First-principles data

monoclinic Ga2Al3As5(11-20) surface (Cm, no. 8), t_film = 6.0 Å | DFT (r2SCAN) | surface energy γ 0.85 J/m^2
tetragonal manganese chromite (I4_1md, no. 109), neutral Cr vacancy (V(Cr)), 28 atoms per supercell | DFT (PBEsol) (remark: doubtful: the moment doesn't fit the electron count, so bands are partly filled on this k-mesh) | calculated widest DOS gap near the Fermi level EF 0.751 eV | calculated E_LUMO − E_HOMO 0.000 eV; vs experiment: undoped MnCr2O4 (Fd-3m): band gap 2.5 eV (single crystal, 10 K, optical conductivity onset from reflectivity)
ScIn2Ga3N6 (Cm) | SCAN | orientationally averaged effective hole mass (harmonic average) 0.497 m_e
AlIn2GaO6 (P-6m2), Zn substituting for In, 1 in 6 | DFT (LDA) (remark: doubtful: it includes the strain energy of another functional's geometry) | substitutional energy 2.39 eV